DFT results

Formula & Space group & Case & expt. & Functional & Calculated E$_{gap}$ [eV] \\
\hline
AlN & Fm-3m & - & AlN (2H, P63mc): band gap = 6.2 eV (300 K) & PBE0+D3(BJ) & 6.80 \\
WSeTe & - & sheet, +2% uniaxial strain in its plane, at right angles to a shortest lattice vector, other dimensions held & - & DFT-PBEsol & 1.33 \\
Li$_{2}$NiIn & F-43m & (111) plane strained biaxially by +2.4%, remaining dimensions unchanged & - & DFT-PBE & 0.00 \\
rubidium fluoride & Fm-3m & - & band gap = 10.4 eV & GW (G0W0 from PBE) & 9.31 \\
wurtzite gallium phosphide & - & - & GaP (P63mc): band gap = 2.19 eV (nanostructure, film, 10 K, photoluminescence excitation) & GLLB-SC & 2.14 \\
silicon tetrafluoride & I4/mmm & external pressure of 2 GPa & - & HSE06@PBE & 9.08 \\
Ni3Cu3Sn2 & Pm & -3% uniaxial strain along [100] & - & DFT-PBE & 0.00 \\
SrMg$_{2}$Bi$_{2}$ & P-3m1 & ε_[11-20] = +2.4%, uniaxial & - & PBE0@PBE & 1.60 \\
InPS$_{2}$Te$_{2}$ & C2 & -3% biaxial strain parallel to (001) & - & HSE06@PBE & 0.89 \\
A-type lanthanum oxide & - & -0.75% biaxial strain parallel to (10-10) & unstrained La2O3 (P-3m1): band gap = 5.9 eV & HSE06@PBE & 5.68 \\
ordered HgSe$_{0.4}$Te$_{0.6}$ & I-4m2 & - & - & PBE0 & 0.37 \\
TiMo$_{2}$NbS$_{8}$ & P3m1 & ε_[1-100] = -1%, uniaxial & - & PBE+D3(BJ) & 0.00 \\
NiZnTi$_{2}$O$_{6}$ & R3 & - & - & r2SCAN0 & 5.50 \\
HfZr$_{2}$SiO$_{8}$ & P2/m & - & - & DFT-PBEsol & 2.52 \\
1T-rhodium ditelluride & - & - & RhTe2 (phase not stated): band gap = 0 eV (a metal, no gap) & r2SCAN+rVV10 & 0.00 \\
2H-silicon & - & - & band gap = 1.2 eV (4-layer polytype, optical transmission) & GW (G0W0 from LDA) & 1.03 \\
Ba$_{2}$TiPbO$_{6}$ & Amm2 & +2.4% biaxial strain parallel to (100) & - & DFT-PBE & 0.81 \\
hafnium silicate & F-43m & - & HfSiO4 (amorphous): band gap = 6.0 eV & DFT-PBEsol & 4.89 \\
MgCd2ZnS4 & P3m1 & -2.4% uniaxial strain along [11-20] & - & DFT-PBEsol & 1.45 \\
Sn$_{2}$SiS$_{4}$ & P2$_{1}$/c & ε_[010] = +3%, uniaxial & unstrained Sn2SiS4 (monoclinic, P21/c): band gap = 2.0 eV & rev-vdW-DF2 & 1.83 \\
MgPbGe$_{2}$N$_{4}$ & Cm & external pressure of 10 GPa & - & DFT-PBE & 1.09 \\
HfZr2NbO8 & P-4m2 & at 12 GPa & - & DFT-r2SCAN & 0.00 \\
ordered Ba$_{0.5}$Ca$_{0.5}$TiO$_{3}$ & P4/mmm & - & - & DFT-PBE & 1.85 \\
Sc$_{2}$InN$_{3}$ & C2/m & under +3% shear between [010] and [100] & - & RPBE & 0.78 \\